Computed values

Q: What does r²SCAN give for Eu5Ru2O12 in No. 12?
A: The electron DOS mass mde is 19 m0, the effective density of states at the conduction band edge at room temperature is 2.1e+21 cm^-3, the splitting between the lowest CB and the next like-spin CB is 0.00 eV, the effective mass of a hole (m*h) is 4.2 m0, the density of states effective mass of holes is 6.4 m0 and the NV (300 K) is 4.1e+20 cm^-3.

Task: estimate the r²SCAN result for Zn4InAs3 in No. 166.
Answer: ρλ product along the least favorable axis 74.4 ×10⁻¹⁶ Ω m²

Task: estimate the r²SCAN result for Ba3Ag2Ge2 in No. 12.
Answer: principal component of the electric field gradient at the silver site 16.0 ×10²¹ V/m², Ag quadrupolar asymmetry parameter ηQ 0.52, principal component of the electric field gradient at the germanium site 6.87 ×10²¹ V/m², Ge quadrupolar asymmetry parameter ηQ 0.78, magnitude of the Ge quadrupole coupling constant 32.6 MHz and highest pure quadrupole resonance frequency of germanium 5.15 MHz

Q: What does r²SCAN give for HfPtAg in P4/nmm?
A: The optical reflectivity R at 450 nm is 49 %, the optical reflectivity R at 550 nm is 45 %, the optical reflectivity R at 633 nm is 41 % and the optical reflectivity R at 650 nm is 40 %.

Q: What does r²SCAN give for Fr3WH7 in No. 42?
A: The avg. Bader vol. (Fr) is 41.6 Å³, the avg. Bader vol. (W) is 16.8 Å³ and the avg. Bader vol. (H) is 11.3 Å³.

Q: What does r2SCAN+rVV10 shifted to the HSE06 gap give for Ba2Sr2P2O in No. 139?
A: The refractive index in the long-wavelength limit is 2.61, the high-frequency dielectric constant is 6.79, the real part of the complex refractive index at 589 nm is 2.84, the static electronic birefringence is 0.142, the optical birefringence at 589 nm is 0.001 and the direct optical absorption onset E_onset at 1 μm⁻¹ is 1.26 eV.

Task: estimate the r2SCAN+rVV10 result for CsBiZn2Br8 in R-3.
Answer: V/N 32.2 Å³ per atom

Task: estimate the r²SCAN result for V5W2Ir in No. 139.
Answer: interband ε2 averaged over 800–2500 nm 55

Q: What does r2SCAN+rVV10 give for Rb2Sn2SbP in P3m1?
A: The formation energy is -0.41 eV per atom.

Task: estimate the r²SCAN result for Hf3TcRu2 in P4/mmm.
Answer: magnitude of the Ru quadrupole coupling constant 21.9 MHz and highest pure quadrupole resonance frequency of ruthenium 6.56 MHz

Q: What does r²SCAN give for NiPd2 in No. 12?
A: The principal component of the electric field gradient at the nickel site is 1.19 ×10²¹ V/m², the Ni quadrupolar asymmetry parameter ηQ is 0.55, the magnitude of the Ni quadrupole coupling constant is 4.65 MHz and the highest pure quadrupole resonance frequency of nickel is 2.44 MHz.

Task: estimate the r²SCAN result for YbAsS in Pnma.
Answer: S 3p orbital occupancy per atom 4.6 and EF-referenced center of mass of the occupied S 3p partial DOS -2.96 eV

Task: estimate the r²SCAN result for Ca2Pt6GeP in No. 59.
Answer: DOS at EF with SOC 0.45 per eV per atom

Task: estimate the r2SCAN+U result for Li4Fe2O5 in No. 65.
Answer: E_hull 26 meV per atom and ρ 3.60 g/cm3

Q: What does r2SCAN+U give for RbCuCrF6 in No. 5?
A: The computed minimum direct band gap is 1.10 eV.

Task: estimate the r²SCAN result for Ca8Ag2In in No. 8.
Answer: dNN(Ca–Ag) 3.07 Å and dNN(Ca–In) 3.19 Å

Q: What does r²SCAN give for Li7Sn2 in Cmmm?
A: The DOS at the Fermi level is 0.14 per eV per atom.

Task: estimate the r²SCAN result for La2Pd3AuSn4 in No. 115.
Answer: DOS at EF with SOC 0.45 per eV per atom

Task: estimate the r2SCAN+rVV10 result for wurtzite mercury telluride in No. 186.
Answer: single-crystal elastic constant C11 60.7 GPa, single-crystal elastic constant C12 37.5 GPa, single-crystal elastic constant C13 28.9 GPa, single-crystal elastic constant C33 74.0 GPa and single-crystal elastic constant C44 10.6 GPa

Q: What does r2SCAN+U give for SrNi3Ti4O12 in No. 204?
A: The electron DOS mass mde is 1.0 m0, the effective density of states at the conduction band edge at room temperature is 2.5e+19 cm^-3, the splitting between the lowest CB and the next like-spin CB is 0.00 eV, the separation between the spin-up and spin-down conduction band minima is 0.01 eV, the effective mass of a hole (m*h) is 1.4 m0 and the density of states effective mass of holes is 1.7 m0.

Q: What does r²SCAN give for dichromium nitride in No. 14?
A: The V/N is 10.5 Å³ per atom.
As measured, Cr2N (P-31m) has a volume of 9.97 Å³/atom (diffraction).

Q: What does r²SCAN give for TiIrPtGa in I-4m2?
A: The L* (CIELAB colour) is 78, the redness (a*) is 0.00, the b* (CIELAB color) is -2 and the metric chroma C*ab is 2.

Task: estimate the r2SCAN+U+rVV10 result for CuFeI2Br2 in No. 1.
Answer: E_hull 108 meV per atom, ρ 4.67 g/cm3 and E_form (SOC) -0.389 eV per atom

Q: What does r²SCAN give for SrPd4CuSb2 in No. 166?
A: The optical reflectivity R at 450 nm is 46 %, the optical reflectivity R at 550 nm is 57 %, the optical reflectivity R at 633 nm is 53 % and the optical reflectivity R at 650 nm is 54 %.

Task: estimate the r²SCAN result for LaMnNi2 in No. 166.
Answer: unscreened Drude plasma frequency ħω_p 3.09 eV, lowest plasmon energy 8.85 eV, −Re(ε)/Im(ε) at a wavelength of 633 nm 0.10, absorptance averaged over the solar spectrum in the opaque limit 41 %, T_vis of a 10 nm film 23 % and interband ε2 averaged over 800–2500 nm 37

Q: What does r2SCAN+U give for FeSnF6 in No. 2?
A: The single-crystal elastic constant C45 is -1.2 GPa, the single-crystal elastic constant C46 is -6.6 GPa and the single-crystal elastic constant C56 is -8.5 GPa.

Task: estimate the r2SCAN+U result for Sr2Cu2CoAlO7 in Ima2.
Answer: V/N 12.2 Å³ per atom

Task: estimate the r²SCAN result for Sc6Si2BiSe3 in No. 12.
Answer: average net Bader charge per Sc atom 1.61 e, average net Bader charge per Si atom -1.94 e, average net Bader charge per Bi atom -1.47 e and average net Bader charge per Se atom -1.43 e

Q: What does r2SCAN+rVV10 give for NbRhSe4 in No. 31?
A: The E_hull is 0.0 meV per atom, the energy of cohesion is 4.69 eV per atom and the ρ is 6.52 g/cm3.

Q: What does r2SCAN+rVV10 give for Ba2AcNpS6 in No. 14?
A: The magnetic moment per atom is 0.00 Bohr magnetons per atom.

Task: estimate the r²SCAN result for KCaCuF6 in No. 74.
Answer: magnitude of the Ca quadrupole coupling constant 4.34 MHz, highest pure quadrupole resonance frequency of calcium 0.836 MHz, principal component of the electric field gradient at the copper site 8.06 ×10²¹ V/m², Cu quadrupolar asymmetry parameter ηQ 0.04, magnitude of the Cu quadrupole coupling constant 42.9 MHz and highest pure quadrupole resonance frequency of copper 21.4 MHz

Task: estimate the r²SCAN result for MnNi2Cu in P4/mmm.
Answer: 3d-projected local density of states at the Fermi level per eV per manganese atom 0.26, 3d-projected local density of states at the Fermi level per eV per nickel atom 0.50 and 3d-projected local density of states at the Fermi level per eV per copper atom 0.15